DFT results

PbCl2-type CdF₂; evGW@r2SCAN; calculated bandgap energy 6.59 eV [experiment: CdF2 (cubic fluorite, Fm-3m): band gap 8.0 eV]
Rh4NiAgAl6 (space group C2/m); r²SCAN; Debye temperature derived from elastic moduli 394.1 K
MnFe₃Co₃Pt (space group Pmm2), +1.6% biaxial strain parallel to (010); PBEsol+DMFT; largest screened d-shell local moment in the paramagnetic phase 3.368 Bohr magnetons; maximum equal-time d-shell moment 3.578 Bohr magnetons
UReB3 (space group P63/mmc), +2.4% biaxial strain in the (0001) plane; r²SCAN; min. optical phonon freq. at Γ (imag. as negative) 121.4 1/cm
La₃Ru₂Ge₃ (space group C2/m), -2% biaxial strain parallel to (010); HSE06; DOS near E_F (about ±0.2 eV) 0.382 states/eV per atom; E_strain 8.859 meV atom⁻¹; half-trace of the in-plane stress tensor (compression negative) -3.010 GPa
MgSc₂Rh (space group P4/mmm); PET-OMat-S (machine-learned potential) (remark: without LO-TO splitting); top zone-centre optical mode 238 1/cm
Li₂BeSn (space group F4̄3m); sX-LDA; calculated bandgap energy 0.00 eV
Ti₅WCo₄ (space group P4/mmm), at p = 2.5 GPa; LDA; DOS near E_F (about ±0.2 eV) 1.036 states/eV per atom
C₂N₂O₆S₂ (space group C2/c), at p = 4.5 GPa; rVV10 (remark: doubtful: the cell isn't fully relaxed); calculated bandgap energy 3.58 eV
Mn₂AlB₂ MAB phase (space group Cmmm), +2.4% biaxial strain parallel to (100); PBEsol+SOC; DOS near E_F (about ±0.2 eV) 0.530 states/eV per atom; largest atomic spin magnetic moment 0.496 Bohr magnetons; maximum absolute m_orb over all atomic sites 0.007 Bohr magnetons [experiment: unstrained Mn2AlB2 (Cmmm): ordered moment 0.71 μB (for Mn, 1.6 K, neutron powder diffraction)]
MgSn2Se3 (space group C2/m), Immm order; HSE06; lattice parameter a 7.201 Å; cell parameter along the b axis 12.47 Å; c lattice constant 4.102 Å; crystal density 5.468 g/cm3; mean NN distance 2.836 Å
C₆H₁₄S₅ (space group C2), at p = 3 GPa; LDA; hole eff. mass (directional harmonic avg.) 1.167 m_0
V₅CuOs₄ (space group P4/mmm); AM05; DOS near E_F (about ±0.2 eV) 1.259 states/eV per atom
Hf₂CrMn (space group Fm3̄m), -1% uniaxial deformation along [111]; LDA; volume 15.1 Å^3/atom
Na₃PSe₄ (space group Pmn2₁); HSE06; calculated smallest valence-to-conduction band gap at the same k-point 2.978 eV
hexagonal SrNiO3 (space group P63/mmc), +2.4% biaxial strain in the (11-20) plane; PET-MAD-S 1.6 (machine-learned potential); E_strain 10.66 meV atom⁻¹; half-trace of the in-plane stress tensor (compression negative) 5.691 GPa
Nb₂SiSTe (space group P3m1); rev-vdW-DF2; heat of formation -0.57 eV per atom
dimorphite (As₄S₃), -1% biaxial strain parallel to (001); r2SCAN+D3(BJ); hole eff. mass (directional harmonic avg.) 2.248 m_0
IrRu₄Ni₃ (space group P2/m); r²SCAN; DOS near E_F (about ±0.2 eV) 1.203 states/eV per atom; Hill-averaged shear modulus G_H 154.2 GPa; Young's modulus (Voigt–Reuss–Hill average) 393.6 GPa; Hill-averaged Poisson ratio 0.277; polycrystalline longitudinal elastic wave velocity v_l 6.276 km/s; polycrystalline transverse sound velocity 3.487 km/s
La₃In₄Ge₂ (space group C2/m), +3% biaxial strain parallel to (001); r2SCAN+SOC; calculated bandgap energy 0.00 eV
Ca₃MgZn₂N₂P₂ (space group Pm); r²SCAN; hole eff. mass (directional harmonic avg.) 0.305 m_0; median ħω of optical transitions 4.409 eV
V₅CuSi₂ (space group P4̄m2); PET-OMat-S (machine-learned potential); volume 12.9 Å^3/atom
Zn₅SeTe₄ (space group I4̄), at the lattice parameters of Zn₅STe₄; GW (G₀W₀@r2SCAN); calculated bandgap energy 2.53 eV
Sr₄Zr₃TiO₁₂ (space group P4/mmm), at p = 2 GPa; HSE06; calculated smallest valence-to-conduction band gap at the same k-point 3.658 eV
D019 MoCo₃ (space group P6₃/mmc), ε = -3% along [11̄00], all other strain components zero; LDA; calculated bandgap energy 0.00 eV
Ta₄SiC₂P (space group P6̄m2); GGA-PBEsol; heat of formation -0.72 eV per atom
TaNbCo₂Si₄ (space group P4̄m2), at the lattice parameters of TaNbCo₂Al₄; AM05; calculated bandgap energy 0.00 eV
Pd₂AsTe₃ (space group P3̄m1); LDA (remark: doubtful: it includes the strain energy of another functional's geometry); heat of formation -0.28 eV per atom
BiAs₇O₁₂ (space group P1); HSE06+D3(BJ); average electron effective mass 1.00 m_0
Y₆ScGaN₈ (space group P2/m), +1.5% biaxial strain parallel to (001); MACE-MPA-0 (machine-learned potential); volume 14.1 Å^3/atom
MnNiZn6 (space group I4/mmm), at 6 GPa; GGA-PBEsol; DOS near E_F (about ±0.4 eV) 0.382 states/eV per atom; largest atomic spin magnetic moment 2.338 Bohr magnetons
Ba₃SrNi₂As₂O₁₂ (space group P4̄m2); CHGNet 0.3.0 (machine-learned potential); elastic stiffness c44 67.02 GPa; Hill-averaged Poisson ratio 0.312; polycrystalline longitudinal elastic wave velocity v_l 6.073 km/s; polycrystalline transverse sound velocity 3.172 km/s; Debye temperature derived from elastic moduli 451.4 K